Formation energy, by material and method

### AlB2-type MnB2
| source | value | notes |
|---|---|---|
| PBE0 | -0.215 eV/atom | calculated |
| HSE06 hybrid DFT | -0.213 eV/atom | calculated |
| DFT (PBE) | -0.3 eV/atom | calculated |
| experiment | -94.1 kJ/mol, or -0.325 eV/atom | formation enthalpy, hexagonal, 298.15 K |
| experiment | -63.3 kJ/mol, or -0.2187 eV/atom | formation enthalpy, 298 K, solution calorimetry |
| experiment | -94.14 kJ/mol, or -0.3252 eV/atom | formation enthalpy, 298 K |
| experiment | -63.4 kJ/mol, or -0.219 eV per atom | formation enthalpy, at 298 K, by high-temperature solution calorimetry |

### CoFe2O4 (Fd-3m)
| source | value | notes |
|---|---|---|
| DFT (PBEsol) | -1.177 eV/atom | calculated |
| experiment | -1087.4 kJ/mol, or -1.61 eV/atom | formation enthalpy, 298 K |
| experiment | -1087.8 kJ/mol, or -1.6106 eV/atom | formation enthalpy |
| experiment | -1088.7 kJ/mol, or -1.6119 eV/atom | formation enthalpy, cubic, 298 K |
| experiment | -1089 kJ/mol, or -1.612 eV/atom | formation enthalpy, 298 K, Kubaschewski's thermochemical tables |

### Fe2Mo3O12 (P21/c)
| source | value | notes |
|---|---|---|
| r²SCAN+U | -1.855 eV/atom | calculated |
| experiment | -702 kcal/mol, or -1.79 eV/atom | formation enthalpy, 298 K |
| experiment | -2937 kJ/mol, or -1.791 eV/atom | formation enthalpy |

### monoclinic ReO2
| source | value | notes |
|---|---|---|
| DFT (PBE) | -1.382 eV/atom | calculated |
| r2SCAN meta-GGA | -1.558 eV/atom | calculated |
| experiment | -432.6 kJ/mol, or -1.495 eV/atom | formation enthalpy, monoclinic, 298 K |

### rock-salt CrN (Fm-3m)
| source | value | notes |
|---|---|---|
| HSE06 hybrid DFT | -0.801 eV/atom | calculated |
| DFT (PBE) | -0.479 eV/atom | calculated |
| PBE0 | -0.802 eV/atom | calculated |
| experiment | -117.15 kJ/mol, or -0.60709 eV/atom | formation enthalpy, single crystal, 298.15 K, equilibrium nitrogen pressures |
| experiment | -121 kJ/mol, or -0.627 eV/atom | formation enthalpy, 298 K |
| experiment | -29.8 kcal/mol, or -0.646 eV/atom | formation enthalpy, 298 K |

### YZn3 (Pnma)
| source | value | notes |
|---|---|---|
| r2SCAN meta-GGA | -0.41 eV/atom | calculated |
| DFT (PBE) | -0.376 eV/atom | calculated |
| DFT (PBEsol) | -0.381 eV/atom | calculated |
| experiment | -158.2 kJ/mol, or -0.4099 eV/atom | formation enthalpy, powder, 298 K, zinc vapour pressure by dew point |
| experiment | -160 kJ/mol, or -0.41 eV per atom | formation enthalpy, give or take 0.02, extrapolated from higher temperatures, at 298 K, from the vapour pressure of zinc |

### TiBr2 (P-3m1)
| source | value | notes |
|---|---|---|
| r2SCAN meta-GGA | -1.384 eV/atom | calculated |
| DFT-LDA | -1.13 eV/atom | calculated |
| HSE06 hybrid DFT | -1.501 eV/atom | calculated |
| experiment | -398 kJ/mol, or -1.37 eV/atom | formation enthalpy, CdI2 type |
| experiment | -402 kJ/mol, or -1.39 eV/atom | formation enthalpy, 298 K |
| experiment | -407.4 kJ/mol, or -1.407 eV/atom | formation enthalpy, 298 K |

### sanguite (KCuCl3) (P21/c)
| source | value | notes |
|---|---|---|
| r²SCAN+U+rVV10 | -1.35 eV/atom | calculated |
| r2SCAN meta-GGA | -1.369 eV/atom | calculated |
| r²SCAN+U | -1.361 eV/atom | calculated |
| experiment | -667 kJ/mol, or -1.38 eV/atom | formation enthalpy, single crystal, 298.15 K |

### NiP3 (Im-3)
| source | value | notes |
|---|---|---|
| DFT (PBEsol) | -0.398 eV/atom | calculated |
| r2SCAN meta-GGA | -0.333 eV/atom | calculated |
| revPBE | -0.282 eV/atom | calculated |
| experiment | -157.8 kJ/mol, or -0.4089 eV/atom | formation enthalpy, 298 K, relative to white phosphorus |
| experiment | -48 kcal/mol, or -0.52 eV/atom | formation enthalpy, 298 K |
| experiment | -37.7 kcal/mol, or -0.409 eV/atom | formation enthalpy, 298 K |

### brannerite-type MnV2O6 (C2/m)
| source | value | notes |
|---|---|---|
| DFT (PBEsol) | -2.199 eV/atom | calculated |
| r²SCAN+U+rVV10 | -2.323 eV/atom | calculated |
| r2SCAN meta-GGA | -2.46 eV/atom | calculated |
| experiment | -477.9 kcal/mol, or -2.303 eV/atom | formation enthalpy, powder, 298.15 K, from the elements, solution calorimetry |

### RbHSO4 (P21/c)
| source | value | notes |
|---|---|---|
| r2SCAN meta-GGA | -1.664 eV/atom | calculated |
| DFT (PBEsol) | -1.672 eV/atom | calculated |
| MACE-MPA-0 (machine-learned potential) | -1.73 eV/atom | calculated |
| experiment | -1145.2 kJ/mol, or -1.6956 eV/atom | formation enthalpy, 298 K |

### cubic Laves phase HfMo2
| source | value | notes |
|---|---|---|
| r2SCAN meta-GGA | -0.166 eV/atom | calculated |
| DFT (PBEsol) | -0.159 eV/atom | calculated |
| HSE06 hybrid DFT | -0.153 eV/atom | calculated |
| experiment | -19.2 kJ/mol, or -0.06633 eV/atom | formation enthalpy, powder, high-temperature direct synthesis calorimetry |

### Na2TeO3 (P21/c)
| source | value | notes |
|---|---|---|
| HSE06 hybrid DFT | -1.486 eV/atom | calculated |
| r2SCAN meta-GGA | -1.626 eV/atom | calculated |
| rev-vdW-DF2 | -1.602 eV/atom | calculated |
| experiment | -1003 kJ/mol, or -1.733 eV/atom | formation enthalpy |

### V3O7 (C2/c)
| source | value | notes |
|---|---|---|
| r²SCAN+U | -2.347 eV/atom | calculated |
| experiment | -2327.9 kJ/mol, or -2.4127 eV/atom | formation enthalpy, 298 K |

### TmN (Fm-3m)
| source | value | notes |
|---|---|---|
| r2SCAN meta-GGA | -2.133 eV/atom | calculated |
| r²SCAN+rVV10 | -2.192 eV/atom | calculated |
| DFT (PBE) | -1.797 eV/atom | calculated |
| experiment | -334 kJ/mol, or -1.73 eV/atom | formation enthalpy, rock salt |

### α-GaAsO4
| source | value | notes |
|---|---|---|
| SevenNet-l3i5 (machine-learned potential) | -1.475 eV/atom | calculated |
| HSE06 hybrid DFT | -1.579 eV/atom | calculated |
| DFT (PBE) | -1.47 eV/atom | calculated |
| experiment | -240.6 kcal/mol, or -1.739 eV/atom | formation enthalpy, 298 K |